Computed values

| Crystal | Symmetry | Case | Theory | Remark | Result | measured |
|---|---|---|---|---|---|---|
| Bi2ZrHfBr2 | - | 2D slab, +1.5% biaxial strain in its plane | r²SCAN | - | near-Fermi-level density of states (DOS, window half-width ≈ 0.2 eV) 0.480 states/eV per atom | - |
| Mo3S5Te | - | sheet | HSE | doubtful | ionization potential (IP) 5.60 eV | - |
| HfGeO4 | Cmmm | +3.6% shear strain between [001] and [100] | GW (G0W0 from PBE) | - | calculated minimum direct band gap 3.255 eV | - |
| Ni3Pt3FeMn | P-4m2 | - | PET-OMat-S (machine-learned potential) | - | formation enthalpy -0.24 eV atom⁻¹ | - |
| CuNi | P-6m2 | - | LDA | doubtful | near-Fermi-level density of states (DOS, window half-width ≈ 0.2 eV) 1.258 states/eV per atom | - |
| TlScSe2 | R-3m | - | GGA-PBEsol | - | min. optical phonon freq. at Γ (imag. as negative) 48.37 cm⁻¹ | - |
| In2O2Te | I4/mmm | on the lattice of Bi2O2Te | revTPSS | - | calculated bandgap 0.00 eV | - |
| Al2InScO6 | R3 | - | PBE0 | - | calculated bandgap 6.22 eV | - |
| Si2GeSn | P3m1 | -1.2% biaxial strain in the (10-10) plane | GFN1-xTB (tight binding) | - | mean atomic volume 24.9 Å^3/atom | - |
| Ta4HfC5 | C2/m | -2.4% uniaxial strain along [010] | MS2 | - | calculated bandgap 0.00 eV | - |
| Ge2PBr | - | 2D slab, +2% biaxial strain in its plane | LDA | - | EA 4.80 eV | - |
| Ga3YO6 | R3 | -3% biaxial strain in the (0001) plane, other dimensions held | r²SCAN+D3(BJ)-ATM | - | average electron effective mass 0.33 mₑ | - |
| BaVSi3O9 | Cc | - | PBE+U | - | net spin moment 0.07 Bohr magnetons per atom | - |
| WMo | Cmme | +1.6% biaxial strain in the (001) plane | EAM (force field) | without LO-TO splitting | highest optical phonon frequency at Γ 270 cm⁻¹ | - |
| TiZrSiGe | Pm | -0.75% biaxial strain in the (001) plane | GGA-PBEsol | - | near-Fermi-level density of states (DOS, window half-width ≈ 0.2 eV) 0.278 states/eV per atom; E_strain 1.770 meV atom⁻¹; mean in-plane normal stress in the tension-positive convention -1.955 GPa | - |
| MnFeCoGe | F-43m | - | optB88-vdW | - | formation enthalpy -0.16 eV atom⁻¹ | - |
| AlLi3 | I4/mmm | - | GGA-PBE | - | near-Fermi-level density of states (DOS, window half-width ≈ 0.2 eV) 0.397 states/eV per atom; average band velocity magnitude at E_F 6.648 10⁵ m/s | - |
| orthorhombic tridymite (SiO2) | C2221 | +1% uniaxial strain along [100] | GGA-PBE | - | mean atomic volume 15.9 Å^3/atom | unstrained SiO2 (C2221): volume = 15.08 Å³/atom (diffraction) |
| TaAg2 | I4/mmm | at 9 GPa | GGA-PBE | - | near-Fermi-level density of states (DOS, window half-width ≈ 0.2 eV) 0.631 states/eV per atom; average band velocity magnitude at E_F 6.312 10⁵ m/s | - |
| AlY2ScN4 | P-42m | - | GGA-PBEsol | - | average electron effective mass 0.33 mₑ | - |
| In3Al3N4Sb2 | P3m1 | - | rev-vdW-DF2 | - | mean atomic volume 17.4 Å^3/atom | - |
| NbTaN2 | Pc | - | GGA-PBEsol | - | mean atomic volume 10.7 Å^3/atom | - |
| Al3Ga2YN6 | Cm | - | GGA-PBEsol | - | formation enthalpy -1.12 eV atom⁻¹ | - |
| Au2AgN | P4/mmm | -1% biaxial strain in the (001) plane | GGA-PBEsol | doubtful | lattice constant a 4.144 Å; shortest N–neighbor distance in the first coordination shell 2.072 Å | - |
| Ni3Co3FePt | P4mm | -1.5% biaxial strain in the (001) plane | EAM (force field) | - | mean atomic volume 11.2 Å^3/atom | - |
| AlGaN2 | Cm | - | GGA-PBE | - | mean atomic volume 11.2 Å^3/atom | - |
| GaInTeSe | P2/m | - | WC | - | near-Fermi-level density of states (DOS, window half-width ≈ 0.4 eV) 0.377 states/eV per atom | - |
| Hg2SSe | P3m1 | - | LAK | - | mean atomic volume 29.6 Å^3/atom | - |
| Cu3MgO4 | Amm2 | on the lattice of MgSn3O4 | LDA+U | - | near-Fermi-level density of states (DOS, window half-width ≈ 0.2 eV) 0.283 states/eV per atom | - |
| NbTaO4 | Cmmm | - | HSE | - | calculated bandgap 0.00 eV | - |
| Al3Ga5Se8 | P3m1 | - | PBE+D3(BJ) | - | mean atomic volume 24.5 Å^3/atom | - |
| orthorhombic perovskite PbBaO3 | - | - | GGA-PBE | - | formation enthalpy -1.72 eV atom⁻¹ | - |